Computed values

PBE+D3(BJ) gives WTiO4 (P-6m2) (remark: without LO-TO splitting) a maximum zone-center phonon frequency (no LO-TO splitting) of 727 cm-1.
PET-OMat-S (machine-learned potential) gives ordered Na$_3$CrO$_4$Br$_{0.5}$Cl$_{0.5}$ (P4mm, No. 99) a volume of 16.9 Å³/atom.
LDA predicts that KMnF$_3$ (Pm$\bar{3}$m, No. 221) (on the lattice of KCuF3) has a net magnetization of 1.00 Bohr magnetons per atom.
SevenNet-l3i5 (machine-learned potential) gives B$_3$NPAs (P3m1, No. 156) (remark: without LO-TO splitting) a maximum zone-center phonon frequency (no LO-TO splitting) of 1119 cm-1.
revPBE predicts that Cr3Si-type Nb$_3$Al (+1% biaxial strain in the (110) plane) has a computed electronic band gap of 0.00 eV. Experimentally, unstrained Nb3Al (Pm-3n) has a band gap of 0 eV (a metal, no gap).
r2SCAN+rVV10 gives ordered W$_{0.5}$Mo$_{0.5}$Te$_2$ (P$\bar{6}$m2, No. 187) an electron band mass of 0.46 mₑ.
PBEsol gives Li$_3$Cl$_2$F (I4/mmm, No. 139) (remark: without LO-TO splitting) a maximum zone-center phonon frequency (no LO-TO splitting) of 526 cm-1.
PBEsol gives BaY$_2$Zr (P$\bar{6}$m2, No. 187) (+0.5% uniaxial strain along [1-100]) a mean strain normal to the load axis of -0.143 %.
PBEsol predicts that FePtPd$_2$Ni$_4$ (Pmm2, No. 25) has an a-axis length of 3.693 Å, a lattice parameter b of 3.711 Å, a unit-cell edge length c of 7.160 Å, a calculated density of 11.82 g/cm³, a mean NN distance of 2.503 Å and a shortest Pt–neighbor distance in the first coordination shell of 2.607 Å.
PET-OMat-S (machine-learned potential) predicts that RhTe$_2$ (Pnnm, No. 58) has a volume of 24.4 Å³/atom. Experimentally, RhTe2 (Pa-3) has a volume of 22.27 Å³/atom (diffraction).
PBE predicts that LaYSc$_2$O$_6$ (P4/mmm, No. 123) has a volume of 13.2 Å³/atom.
PBE gives ReC$_2$ (P6$_3$/mmc, No. 194) (on the lattice of ReB2) an average DOS within approximately ±0.2 eV of the Fermi level of 0.589 states/eV per atom.
PET-OMAD-S+D3(BJ) (machine-learned potential) predicts that tetradymite-type Sb2SeTe2 (R-3m) (+1.6% biaxial strain in the (0001) plane, other dimensions held) has a strain energy of 4.635 meV per atom and a mean biaxial stress (tension positive) of 1.571 GPa.
LDA (VWN) predicts that Nb$_2$Zr$_2$N$_3$ (I4/mmm, No. 139) (+3.6% uniaxial strain along [110]) has a computed electronic band gap of 0.00 eV.
PBE gives B$_6$AlSb$_7$ (Cm, No. 8) an average B-site bond length (4 nearest neighbors) of 2.313 Å.
LDA predicts that RuFe$_3$C$_4$ (R3, No. 146) (-2.25% biaxial strain in the (11-20) plane) has a strain energy of 13.78 meV per atom and a mean biaxial stress (tension positive) of -11.98 GPa.
MACE-MPA-0 (machine-learned potential) gives YAgO2 (P-6m2) (started as P3m1) a ΔH$_f$ of -2.08 eV per atom.
r2SCAN+D3(BJ) gives In$_2$NbSbO$_8$ (Cm, No. 8) an electron band mass of 0.38 mₑ.
GFN1-xTB (tight binding) predicts that SnSi$_2$Ge$_3$ (Imm2, No. 44) (-2.4% biaxial strain in the (001) plane) has a volume of 23.9 Å³/atom.
PBE gives TiSiC2 (Cm) (at 3 GPa) an a-axis length of 36.66 Å, a lattice parameter b of 3.192 Å, a unit-cell edge length c of 5.577 Å, a calculated density of 3.565 g/cm³, a mean NN distance of 1.921 Å and a shortest Ti–neighbor distance in the first coordination shell of 1.972 Å.
PBE+U gives SnZn3Fe8O16 (P-4m2) a net magnetization of 0.00 Bohr magnetons per atom.
revPBE gives IrCoGe (P63/mmc) an average DOS within approximately ±0.2 eV of the Fermi level of 0.688 states/eV per atom.
rigid-ion Morse (force field) gives Ba$_2$ZrSnO$_6$ (P4/mmm, No. 123) (+3% uniaxial strain along [001]) a strain energy of 9.929 meV per atom and an axial stress under uniaxial loading (tensile positive) of 7.020 GPa.
PBE gives ordered In$_{0.5}$Ga$_{0.5}$As$_{0.5}$Sb$_{0.5}$ (P3m1, No. 156) a volume of 29.9 Å³/atom.